Calculated properties

Crystal & Symmetry & System & Functional & Remark & Result & experimental value \\
\hline
hexagonal Li3Sb & P63/mmc & - & DFT (PBE) & - & computed E$_{gap}$ 0.5 eV & band gap = 1.0 eV (hexagonal, n-type photocathode) \\
Ge$_{6}$Si$_{5}$C & P3m1 & -2.4% biaxial strain in (11-20), no Poisson relaxation & DFT (PBEsol) & - & mean distance to the closest neighbouring atom 2.252 angstrom; min. C–1NN distance 1.986 angstrom; distance from carbon to the furthest atom in its first coordination sphere 2.244 angstrom & - \\
aurous chloride (AuCl) & I4/mmm & - & PET-MAD-S 1.6 (machine-learned potential) & doubtful: it includes the strain energy of another functional's geometry & ΔH$_{f}$ 0.0 eV per atom & AuCl (I41/amd): formation enthalpy = -35.2 kJ/mol (298 K) \\
YCeAg$_{2}$Se$_{4}$ & C2/m & same cell size and shape as Na$_{2}$CeYSe$_{4}$ & DFT (PBEsol) & - & largest atomic spin magnetic moment 0.920 μB & - \\
LuOCl & P4/nmm & - & DFT-LDA & - & static k value 17 & - \\
AlNbTiC & P-3m1 & - & DFT (PBEsol) & - & cell volume per atom 14 Å³ per atom & - \\
BaTiO3 & Amm2 & - & DFT (PBEsol) & - & computed E$_{gap}$ 2.3 eV & BaTiO3 (perovskite): band gap = 3.2 eV (approximate, undoped) \\
Al$_{2}$Ga$_{4}$P$_{3}$Sb$_{3}$ & Pmm2 & - & DFT-LDA & doubtful: the gap is so narrow that the bands may be inverted & effective mass of electrons 0.15 m_e & - \\
Sn$_{2}$HfSr$_{3}$O$_{9}$ & P4/mmm & - & mBJ & - & reciprocal of the direction-averaged inverse hole effective mass 1.905 m_e & - \\
GeInSbTe$_{4}$ & R3m & - & rev-vdW-DF2 & - & ΔH$_{f}$ -0.1 eV per atom & - \\
Cd2Zn2S3Se & P3m1 & - & DFT (PBE) & - & elastic-constant Debye temperature T$_{D}$ 251.5 K & - \\
hcp cobalt metal & P6$_{3}$/mmc & - & DFT (PBEsol) & - & speed of sound (longitudinal, polycrystalline) 6.548 km/s; polycrystalline shear wave velocity 3.558 km/s; elastic-constant Debye temperature T$_{D}$ 542.9 K & longitudinal speed of sound = 5798 m/s, or 5.798 km/s (hcp, polycrystal), transverse speed of sound = 3037 m/s, or 3.037 km/s (hcp, polycrystal), Debye temperature = 445 K (compiled low-temperature limit) \\
ZnCdS$_{2}$ & P3m1 & +0.75% [1-100] uniaxial strain & Stillinger-Weber (force field) & - & cell volume per atom 22 Å³ per atom & - \\
NiZrGe$_{2}$ & Pmn2$_{1}$ & +2% (010) biaxial strain & DFT-LDA & - & cell volume per atom 16 Å³ per atom & - \\
TiHfSr$_{2}$O$_{6}$ & I4/m & - & DFT (PBE) & - & cell volume per atom 13 Å³ per atom & - \\
MnPb$_{2}$S$_{3}$ & C2/m & +1.6% (100) biaxial strain & MACE-MPA-0 (machine-learned potential) & - & cell volume per atom 24 Å³ per atom & - \\
LiCl & Pm-3m & - & rev-vdW-DF2 & - & cell volume per atom 17 Å³ per atom & LiCl (Fm-3m): volume = 17.00 Å³/atom (diffraction) \\
Ga$_{2}$Mn$_{6}$CN & P4/mmm & - & DFT (PBEsol) & - & magnetic moment 0.7 μB/atom & - \\
anatase-type zirconium oxide & - & +1% (001) biaxial strain & DFT (r2SCAN) & - & lowest ω$_{opt}$(Γ) (< 0 if imaginary) 141.1 cm-1; mean high-frequency relative permittivity 4.130; long-wavelength refractive index n$_{∞}$ averaged over polarisation directions 2.032; birefringence (n$_{e}$ − n$_{o}$) -0.033 & unstrained ZrO2 (baddeleyite, P21/c): size of the birefringence = 0.07 (single crystal, at 589 nm); unstrained ZrO2 (phase not stated): electronic permittivity = 4.8 (refractive index squared), refractive index = 2.13 \\
niobium monophosphide (NbP) & P6$_{3}$/mmc & - & DFT (PBE) & - & lowest ω$_{opt}$(Γ) (< 0 if imaginary) 151.9 cm-1 & - \\
MoN & P63/mmc & - & DFT (PBEsol) & - & ΔH$_{f}$ -0.6 eV per atom & MoN (phase not stated): formation enthalpy = -17 kcal/mol \\
ScGa3N4 & Pm-3m & +1.5% biaxial strain in the (110) plane & SevenNet-l3i5 (machine-learned potential) & - & lowest ω$_{opt}$(Γ) (< 0 if imaginary) -137.8 cm-1 & - \\
AlB$_{3}$As$_{4}$ & P-43m & -3% (001) biaxial strain & DFT (PBEsol) & - & cell volume per atom 15 Å³ per atom & - \\
BiMn$_{2}$Cl & P-6m2 & - & RPBE & - & cell volume per atom 25 Å³ per atom & - \\
cubic perovskite strontium titanium oxide & - & - & GW (G0W0@PBE) & - & computed minimum vertical band gap 3.552 eV & smallest direct gap = 3.75 eV (cubic perovskite, Γ-Γ) \\
SnMgSSe & R3m & - & DFT (PBEsol) & - & computed E$_{gap}$ 0.6 eV & - \\
Sn$_{5}$S$_{4}$Se$_{6}$ & P-3m1 & - & hybrid DFT (HSE06) & - & computed minimum vertical band gap 1.390 eV & - \\
FeHfNO & R3m & - & rSCAN & - & magnetic moment 0.8 μB/atom & - \\
Pt$_{4}$S$_{3}$Se$_{3}$Te$_{2}$ & Pm & - & DFT-LDA & - & density of electronic states g(E) within roughly 0.4 eV on either side of the Fermi level 0.264 states/eV per atom & - \\
Al$_{2}$GaTiSb$_{4}$ & P-4m2 & - & PET-OMat-S (machine-learned potential) & - & bulk modulus B 47 GPa & - \\
cubic perovskite potassium trifluoromanganate & - & - & DFT (PBEsol) & - & cell volume per atom 15 Å³ per atom & volume = 14.65 Å³/atom (293 K, diffraction) \\
AlGa$_{3}$B$_{2}$P$_{6}$ & P-6m2 & - & PBE+D3(BJ) & - & cell volume per atom 18 Å³ per atom & - \\